Calculations on FeTeCl₇ (P1) (at 8 GPa) with r2SCAN+D3(BJ) yield an atomic volume of 22 Å³/atom. When FeTeCl7 (P1) at ambient pressure is measured, the volume is 29.35 Å³/atom (diffraction).
With PET-OMAD-S (machine-learned potential), we obtain for LuScNb₂Si₂ (Pmma) an atomic volume of 19 Å³/atom.
Calculations on Mg₂HfGeO₆ (R3) (R3 configuration, 46% heteroatomic pairs) with DFT-r2SCAN yield an atomic volume of 10 Å³/atom.
Calculations on α-selenium dioxide with rev-vdW-DF2 yield an atomic volume of 15 Å³/atom. As measured, it has a volume of 14.65 Å³/atom (173 K, diffraction).
With DFT-r2SCAN, we obtain for SrBaNb₂O₆ (P4/mmm) an atomic volume of 13 Å³/atom.
With MACE-MPA-0 (machine-learned potential), we obtain for Cs₂CdPbO₄ (P1̄) an atomic volume of 19 Å³/atom.
Calculations on CaLaIn4 (F-43m) with r2SCAN+SOC yield an atomic volume of 27 Å³/atom.
With DFT-PBEsol, we obtain for Ag₇Zr₆F₃₁ (R3̄) an atomic volume of 12 Å³/atom. As measured, Ag7Zr6F31 (R-3) has a volume of 12.61 Å³/atom (diffraction).
With DFT-PBEsol, we obtain for Y₂SnTe₄ (Cm) (at 0.5 GPa) an atomic volume of 33 Å³/atom.
Calculations on Ga6AlBN4As4 (P1) (+1.5% biaxial strain in the (001) plane) with PET-OMat-S+D3(BJ) (machine-learned potential) yield an atomic volume of 16 Å³/atom.
Calculations on MgAg₂SnS₄ (I222) with PET-OMAD-S (machine-learned potential) yield an atomic volume of 22 Å³/atom.
With DFT-HSE06, we obtain for Mg₅PbSSe₅ (R3) an atomic volume of 27 Å³/atom.
With DFT-r2SCAN, we obtain for RaMoF6 (R-3m) (+2% biaxial strain in the (11-20) plane) an atomic volume of 16 Å³/atom.
With DFT-HSE06, we obtain for Ag₂YGaGeO₆ (C2) (at 3 GPa) an atomic volume of 14 Å³/atom.
With DFT-PBEsol, we obtain for Ca2GeS4 (P21/m) (+2.4% uniaxial strain along [001]) an atomic volume of 22 Å³/atom.
Calculations on ScNiAl2 (Cmcm) (+2.4% uniaxial strain along [100]) with DFT-r2SCAN yield an atomic volume of 16 Å³/atom.